DFT results

Mo3WS4Se4 (Pm, No. 6) / DFT (PBE) (remark: doubtful: it includes the strain energy of another functional's geometry) / energy of formation -0.75 eV per atom
MoP (P63/mmc) / PET-OMat-S (machine-learned potential) / energy of formation -0.64 eV per atom
SrCa3Hg2Sn2 intermetallic (P-4m2, No. 115), -1.5% uniaxial strain along [001] / PET-MAD-S 1.6 (machine-learned potential) / energy relative to the unstrained cell 1.711 meV/atom / uniaxial stress, positive in tension -1.256 GPa
CoSi2 (cobalt silicide) (Cmce, No. 64) / AM05 / energy of formation -0.59 eV per atom [experiment: CoSi2 (Fm-3m): formation enthalpy -24.6 kcal/mol (298 K)]
LaYGa2O6 (P4/mmm) / DFT (PBE) / bulk modulus 179 GPa
CuSeO4 (Cmcm, No. 63) / DFT (PBEsol) / density 4.795 g/cm³ / mean distance to the nearest neighbour 1.712 Å / lattice constant a 5.487 Å / lattice constant b 8.025 Å / lattice constant c 6.497 Å / mean distance from the Cu site to its 6 nearest neighbours 2.070 Å
rock-salt BaTe (Fm-3m), -4.5% uniaxial strain along [111] / DFT (PBEsol) / static permittivity 12.8
BaSrBi intermetallic (I4/mmm, No. 139), -2% biaxial strain in the (001) plane / SevenNet-0 (machine-learned potential) / volume 42.0 Å³ per atom
NaAlTe2 (sodium aluminum telluride) (I4/mcm, No. 140) / DFT-LDA / mean electron mass 0.28 electron masses
HfCoNiSi2 (hafnium cobalt nickel silicide) (I-4m2, No. 119) / DFT (PBEsol) / resistivity times mean free path, ρλ (mean over directions) 10.56 10⁻¹⁶ Ω m² / resistivity times mean free path, ρλ (in the basal plane) 13.32 10⁻¹⁶ Ω m² / resistivity times mean free path, ρλ (along c) 7.470 10⁻¹⁶ Ω m²
ZrHfCN (P3m1, No. 156) / PET-OMAD-S (machine-learned potential) / elastic constant C44 19.96 GPa / Poisson's ratio (Hill average) 0.344
MgCdS2 (R-3m), +0.75% biaxial strain in the (0001) plane / TASK / calculated band gap 2.86 eV
fcc Cd / r2SCAN meta-GGA / volume 21.6 Å³ per atom [experiment: Cd (P63/mmc): volume 21.59 Å³/atom (diffraction)]
Ga4TeSe2S (P3m1, No. 156) / PET-MAD-S 1.6+D3(BJ) (machine-learned potential) / shear modulus (Hill average) 19.84 GPa / Young's modulus (Hill average) 49.47 GPa / elastic constant C11 93.88 GPa / elastic constant C12 24.79 GPa / elastic constant C13 10.59 GPa / elastic constant C33 41.30 GPa
SnGeS2 (Pmn21, No. 31) / rVV10 / lattice constant a 3.896 Å / lattice constant b 11.12 Å / lattice constant c 4.445 Å / density 4.407 g/cm³ / mean distance to the nearest neighbour 2.577 Å
Au4Ag (C2/m), +0.5% uniaxial strain along [010] / DFT (PBEsol) / density of states within about 0.2 eV of the Fermi level 0.273 states/eV per atom / energy relative to the unstrained cell 0.078 meV/atom / uniaxial stress, positive in tension 0.278 GPa
MoCrO5S (Pm), -1.5% biaxial strain in the (001) plane / r²SCAN+rVV10 / energy relative to the unstrained cell 2.461 meV/atom / mean in-plane stress, positive in tension -1.600 GPa
GaB5As6 (Pmm2, No. 25) / r2SCAN meta-GGA / mean electron mass 0.29 electron masses
LaMn3F15 (R3m) / r2SCAN meta-GGA / largest spin moment on one atom 2.810 μB
InAlO2 (indium aluminum oxide) (R-3m, No. 166) / revPBE / density of states within about 0.2 eV of the Fermi level 0.109 states/eV per atom
MgCuO2 (magnesium copper oxide) (P-6m2, No. 187) / TPSS (remark: doubtful: it includes the strain energy of another functional's geometry) / energy relative to the Pm structure -136.0 meV/atom
LiInSn (P63/mmc) / DFT (PBEsol) / calculated band gap 0.00 eV
Ti2Mo5CrN8 (titanium molybdenum chromium nitride) (P3m1, No. 156), +1% biaxial strain in the (0001) plane / PET-OMat-S (machine-learned potential) / energy relative to the unstrained cell 3.548 meV/atom / mean in-plane stress, positive in tension 5.666 GPa
CsH2PO4 (P21, No. 4), -1.6% biaxial strain in the (001) plane / DFT (PBEsol) / calculated band gap 5.41 eV
B2 CoFe / EAM (force field) / volume 11.4 Å³ per atom [experiment: volume 11.66 Å³/atom (diffraction)]
2H-MoTe2 (P63/mmc), +2% biaxial strain in the (0001) plane / GW (G0W0 from LDA) / calculated smallest direct gap 1.226 eV [experiment: unstrained MoTe2 (P63/mmc): smallest direct gap 1.03 eV (room-temperature photoluminescence)]
CuAu-I ordered GaInAs2 (P-4m2, No. 115) / optB88-vdW / bulk modulus 53 GPa
Si3CO8 (C2/m, No. 12), at 12 GPa / DFT (PBE) / longest distance from Si to its first shell of neighbours 1.859 Å / change in volume -6.851 %
Ga4PAs3 (Amm2), on the lattice of In4PAs3 / GFN1-xTB (tight binding) / bulk modulus 26 GPa
ThP2C (R-3m, No. 166) / r2SCAN meta-GGA / lowest optical phonon at the zone centre (negative if imaginary) -305.3 cm⁻¹
In2Ga2N3As (P3m1), at 4 GPa / GFN1-xTB (tight binding) / volume 15.6 Å³ per atom
MgSnO2 (magnesium tin oxide) (P21/m, No. 11) / DFT (PBEsol) / mean electron mass 0.64 electron masses